LaNiAl (#189) by r2SCAN → volume 20.1 Å³/atom
Li2ZnSiO4 (Pmn21) by r2SCAN → calculated least direct gap 4.65 eV
Li2VTe2O9 (P-1) by r²SCAN+U → volume 11.7 Å³/atom
Rb4ZnFe2GeS8 (#3) by r2SCAN → formation energy -0.98 eV/atom
Pb3O2S (I4/mmm) by r2SCAN → magnetic moment 0.00 μB/atom
Tl2CdSnTe4 (#121) by HSE06 → calculated band gap 0.78 eV
SiH2Br2 (Fdd2) by r²SCAN+rVV10 → formation energy -0.46 eV/atom
half-Heusler ZrPtPb, pH: 7 by a Pourbaix diagram (r²SCAN, with tabulated energies of ions and oxides) → driving force to decompose in water at pH 7 and 1.23 V 3.83 eV per atom, share of its atoms other than O and H that dissolve or leave as gas at pH 7 and 1.23 V 0.0 %, volume of the solids with oxygen that it turns into at pH 7 and 1.23 V, over its own 1.6
LaIrGe3 (#107) by PBE → density 8.95 g/cm³, energy above competing phases -73 meV/atom, cohesive energy 5.27 eV/atom, states at Fermi level 0.31 per eV per atom
Y2Ni3B6 (#65) by PBE → shear modulus 136 GPa, Young's modulus 328 GPa
GeB2O3F2 (C2/m) by r²SCAN+D4 → calculated band gap 3.38 eV
LiY2H6 (#71) by r2SCAN → density 3.09 g/cm³, cohesive energy 3.23 eV/atom, states at Fermi level 0.19 per eV per atom
CsCa(OH)3 (#1) by HSE06 → calculated least direct gap 6.13 eV
Ba9Dy4Ga2O18 (Fmmm) by HSE06 (remark: 4f moments left out) → magnetic moment 0.00 μB/atom
La2O2(CO3) (#40) by PBE → volume 14.6 Å³/atom
K2AgF4 (#14) by r2SCAN (remark: the magnetic order is undecided) → largest atomic moment 0.57 μB, magnetisation 0.09 T, lead of parallel spins over the best other order 0.0 meV per magnetic atom